First-principles data

Compound  Symmetry  System  Functional  Remark  Result  expt.
CdCO2I2  P21/c  -  DFT-HSE06  -  computed band gap 3.41 eV  -
Gd3NTe3  Cmce  (001) surface  r²SCAN+rVV10  -  surface energy per unit area 0.54 J/m2  -
InSb3O6(PO4)2  R-3m  -  r²SCAN+rVV10  -  net magnetic moment μ 0.00 μB/atom  -
CsKSi2  I4_1/acd  -  DD-r²SCANH with spin-orbit coupling  -  excess of the smallest direct bandgap over the fundamental bandgap at the DD-r2SCANH level 0.17 eV  -
NaAgGeF6  Pnn2  -  DFT-HSE06  -  average volume per atom 16.4 Å^3/atom  -
Sr23HgSi8O40  P4  -  DFT-r2SCAN  -  B0 82 GPa  -
CaO  I4/m  -  DFT-r2SCAN  -  average volume per atom 15.1 Å^3/atom  CaO (Fm-3m): volume 13.91 Å³/atom (diffraction)
PbBi30TcSe40S8  P1  -  r²SCAN+rVV10  -  E_f -0.36 eV atom⁻¹  -
Mg2SnSiP4 (110)  Pc  -  r²SCAN+rVV10  may be polar  surface energy per unit area 0.94 J/m2  -
monoclinic NbO(PO4)  P21/c  (100) surface  DFT-r2SCAN  -  ionization potential 8.80 eV  -
Bi2O5 (311)  C2/c  -  DFT-r2SCAN  -  surface energy per unit area 0.42 J/m2  -
CaAlSbTe  P6_3mc  -  DFT-HSE06  -  computed Eg^dir 1.73 eV; bandgap calculated with spin–orbit coupling (SOC) 1.28 eV  -